{"compound": "CuCoPtPd", "space_group": "Pmmm", "method": "EAM (force field)", "shear modulus (Hill average) [GPa]": 57.24, "Young's modulus (Hill average) [GPa]": 156.7, "Poisson's ratio (Hill average)": 0.368, "longitudinal speed of sound in a polycrystal [km/s]": 4.497, "transverse speed of sound in a polycrystal [km/s]": 2.052, "elastic Debye temperature [K]": 293.2}
{"compound": "ordered Sn0.75Ge0.25O2", "space_group": "C222, No. 21", "method": "r²SCAN", "shear modulus (Hill average) [GPa]": 61.94, "Young's modulus (Hill average) [GPa]": 165.9, "Poisson's ratio (Hill average)": 0.339, "longitudinal speed of sound in a polycrystal [km/s]": 6.488, "transverse speed of sound in a polycrystal [km/s]": 3.201}
{"compound": "Co6Ge4Pt", "space_group": "P3m1, No. 156", "method": "SevenNet-0 (machine-learned potential)", "shear modulus (Hill average) [GPa]": 20.95, "Young's modulus (Hill average) [GPa]": 59.76, "elastic constant C11 [GPa]": 181.6, "elastic constant C12 [GPa]": 152.0, "elastic constant C13 [GPa]": 101.4, "elastic constant C33 [GPa]": 164.0}
{"compound": "Co2Ge3La2PbSi2", "space_group": "Iba2, No. 45", "method": "MACE-MPA-0 (machine-learned potential)", "shear modulus (Hill average) [GPa]": 41.59, "Young's modulus (Hill average) [GPa]": 108.0, "highest zone-centre vibration of the computed cell [cm⁻¹]": 326.6, "energy relative to the C2 order [meV/atom]": -2.381, "Poisson's ratio (Hill average)": 0.298, "longitudinal speed of sound in a polycrystal [km/s]": 4.402}
{"compound": "Fe5Ni6Pd", "space_group": "Cmmm, No. 65", "method": "EAM (force field)", "shear modulus (Hill average) [GPa]": 52.78, "Young's modulus (Hill average) [GPa]": 141.0, "Poisson's ratio (Hill average)": 0.336, "longitudinal speed of sound in a polycrystal [km/s]": 4.928, "transverse speed of sound in a polycrystal [km/s]": 2.451, "elastic Debye temperature [K]": 361.5}
{"compound": "Heusler Co2GaMn", "space_group": "Fm-3m, No. 225", "method": "SevenNet-l3i5 (machine-learned potential)", "shear modulus (Hill average) [GPa]": 52.43, "Young's modulus (Hill average) [GPa]": 143.4, "energy relative to the P4/mmm (form 1) structure [meV/atom]": -118.6, "Poisson's ratio (Hill average)": 0.367, "longitudinal speed of sound in a polycrystal [km/s]": 5.390, "transverse speed of sound in a polycrystal [km/s]": 2.467}
{"compound": "wurtzite aluminium antimonide", "method": "WC", "shear modulus (Hill average) [GPa]": 28.34, "Young's modulus (Hill average) [GPa]": 72.36, "energy relative to the Pa-3 structure [meV/atom]": -80.68, "Poisson's ratio (Hill average)": 0.277, "Vickers hardness (empirical estimate) [GPa]": 4.280, "measured": "AlSb (F-43m): shear modulus 31.9 GPa, Poisson's ratio 0.26 (polycrystal, 298 K), Knoop hardness 4 GPa; AlSb (zincblende, F-43m): Young's modulus 79.4 GPa (isotropic polycrystal average)"}
{"compound": "BaO6RhTa", "space_group": "P312, No. 149", "method": "MACE-MPA-0 (machine-learned potential)", "shear modulus (Hill average) [GPa]": 30.90, "Young's modulus (Hill average) [GPa]": 82.02, "elastic constant C11 [GPa]": 149.3, "elastic constant C12 [GPa]": 74.45, "elastic constant C13 [GPa]": 49.23, "elastic constant C33 [GPa]": 95.67}
{"compound": "Cl3KNa2", "space_group": "P-3m1, No. 164", "method": "PET-OMAD-S (machine-learned potential)", "shear modulus (Hill average) [GPa]": 13.08, "Young's modulus (Hill average) [GPa]": 32.85, "elastic constant C11 [GPa]": 36.84, "elastic constant C12 [GPa]": 13.09, "elastic constant C13 [GPa]": 15.68, "elastic constant C33 [GPa]": 39.24}
{"compound": "Co2NNiPt", "space_group": "P4/mmm, No. 123", "system": "at 10 GPa", "method": "SevenNet-0 (machine-learned potential)", "shear modulus (Hill average) [GPa]": 88.48, "Young's modulus (Hill average) [GPa]": 240.3, "elastic constant C11 [GPa]": 473.2, "elastic constant C12 [GPa]": 235.5, "elastic constant C13 [GPa]": 189.0, "elastic constant C33 [GPa]": 385.4}
{"compound": "Cd5Hg2S6Se", "space_group": "R3m, No. 160", "method": "PET-OMat-S+D3(BJ) (machine-learned potential)", "shear modulus (Hill average) [GPa]": 16.16, "Young's modulus (Hill average) [GPa]": 44.27, "elastic constant C11 [GPa]": 83.87, "elastic constant C12 [GPa]": 45.21, "elastic constant C13 [GPa]": 40.85, "elastic constant C33 [GPa]": 88.17}
{"compound": "Co2CuZr2", "space_group": "Immm, No. 71", "method": "EAM (force field)", "remark": "doubtful: it relaxed to a cell whose proportions differ from the given one's by over 8%", "shear modulus (Hill average) [GPa]": 33.26, "Young's modulus (Hill average) [GPa]": 92.39, "Poisson's ratio (Hill average)": 0.389, "longitudinal speed of sound in a polycrystal [km/s]": 4.816, "transverse speed of sound in a polycrystal [km/s]": 2.053, "elastic Debye temperature [K]": 278.2}
{"compound": "CaHMnP", "space_group": "P63mc, No. 186", "method": "SevenNet-l3i5 (machine-learned potential)", "remark": "not the ground state", "shear modulus (Hill average) [GPa]": 32.33, "Young's modulus (Hill average) [GPa]": 76.59, "elastic constant C11 [GPa]": 82.75, "elastic constant C12 [GPa]": 25.30, "elastic constant C13 [GPa]": 15.64, "elastic constant C33 [GPa]": 85.71}
{"compound": "F6PdSr", "space_group": "R-3, No. 148", "method": "SevenNet-l3i5 (machine-learned potential)", "shear modulus (Hill average) [GPa]": 9.46, "Young's modulus (Hill average) [GPa]": 24.75, "elastic constant C11 [GPa]": 31.51, "elastic constant C12 [GPa]": 9.73, "elastic constant C13 [GPa]": 19.21, "elastic constant C33 [GPa]": 43.06}
{"compound": "HfZr4MoSi4", "space_group": "P4/m", "method": "MACE-MPA-0 (machine-learned potential)", "shear modulus (Hill average) [GPa]": 89.26, "Young's modulus (Hill average) [GPa]": 222.2, "elastic constant C11 [GPa]": 242.6, "elastic constant C12 [GPa]": 105.2, "elastic constant C13 [GPa]": 95.92, "elastic constant C33 [GPa]": 228.7}
{"compound": "Cu2NiSc2", "space_group": "I4/mmm, No. 139", "method": "MACE-MPA-0 (machine-learned potential)", "shear modulus (Hill average) [GPa]": 41.12, "Young's modulus (Hill average) [GPa]": 108.5, "elastic constant C11 [GPa]": 149.6, "elastic constant C12 [GPa]": 87.70, "elastic constant C13 [GPa]": 75.44, "elastic constant C33 [GPa]": 129.3}
{"compound": "AlMg3O6Sc", "space_group": "R3m, No. 160", "method": "MACE-MPA-0 (machine-learned potential)", "shear modulus (Hill average) [GPa]": 58.36, "Young's modulus (Hill average) [GPa]": 154.3, "elastic constant C11 [GPa]": 230.5, "elastic constant C12 [GPa]": 121.5, "elastic constant C13 [GPa]": 95.00, "elastic constant C33 [GPa]": 220.6}
{"compound": "BrCdCl2Rb", "space_group": "P4/mmm, No. 123", "system": "on the lattice of CsCdCl2Br", "method": "PET-OMAD-S+D3(BJ) (machine-learned potential)", "shear modulus (Hill average) [GPa]": 14.33, "Young's modulus (Hill average) [GPa]": 37.53, "elastic constant C11 [GPa]": 63.15, "elastic constant C12 [GPa]": 17.59, "elastic constant C13 [GPa]": 17.55, "elastic constant C33 [GPa]": 63.67}
{"compound": "Bi2SeSr4", "space_group": "I4/mmm, No. 139", "method": "MACE-MPA-0 (machine-learned potential)", "shear modulus (Hill average) [GPa]": 8.19, "Young's modulus (Hill average) [GPa]": 22.08, "elastic constant C11 [GPa]": 55.60, "elastic constant C12 [GPa]": 4.53, "elastic constant C13 [GPa]": 9.59, "elastic constant C33 [GPa]": 59.16}
{"compound": "AgCo4Ir3", "space_group": "Cm, No. 8", "method": "PET-OMat-S (machine-learned potential)", "shear modulus (Hill average) [GPa]": 86.42, "Young's modulus (Hill average) [GPa]": 227.8, "Poisson's ratio (Hill average)": 0.318, "longitudinal speed of sound in a polycrystal [km/s]": 4.736, "transverse speed of sound in a polycrystal [km/s]": 2.447, "elastic Debye temperature [K]": 344.8}
{"compound": "CoRhSnTi", "space_group": "R3m, No. 160", "method": "PET-OMat-S (machine-learned potential)", "shear modulus (Hill average) [GPa]": 66.91, "Young's modulus (Hill average) [GPa]": 177.3, "elastic constant C11 [GPa]": 268.5, "elastic constant C12 [GPa]": 125.0, "elastic constant C13 [GPa]": 112.4, "elastic constant C33 [GPa]": 280.5}
{"compound": "Co8NbTaW2", "space_group": "P3m1, No. 156", "method": "PET-OMat-S (machine-learned potential)", "shear modulus (Hill average) [GPa]": 98.98, "Young's modulus (Hill average) [GPa]": 258.6, "elastic constant C11 [GPa]": 387.3, "elastic constant C12 [GPa]": 148.7, "elastic constant C13 [GPa]": 141.5, "elastic constant C33 [GPa]": 363.8}
{"compound": "HfO2", "space_group": "Pca21", "method": "PET-OMat-S (machine-learned potential)", "shear modulus (Hill average) [GPa]": 109.2, "Young's modulus (Hill average) [GPa]": 278.6, "Poisson's ratio (Hill average)": 0.275, "longitudinal speed of sound in a polycrystal [km/s]": 5.829, "transverse speed of sound in a polycrystal [km/s]": 3.247, "elastic Debye temperature [K]": 480.5, "measured": "HfO2 (P21/c): shear modulus 109.2 GPa (powder, sonic resonance at room temperature), Debye temperature 484 K (polycrystal, from elastic constants, from sonic-resonance elastic moduli); HfO2 (monoclinic, P21/c): Young's modulus 246 GPa (ceramic, 298 K); HfO2 (phase not stated): Poisson's ratio 0.25 (bulk value)"}
{"compound": "BaO6RuScSr", "space_group": "F-43m, No. 216", "method": "HSE06", "remark": "not the ground state", "shear modulus (Hill average) [GPa]": 99.14, "Young's modulus (Hill average) [GPa]": 248.2, "elastic constant C11 [GPa]": 314.7, "elastic constant C12 [GPa]": 92.65, "elastic constant C44 [GPa]": 91.91, "largest spin moment on one atom [μB]": 1.820}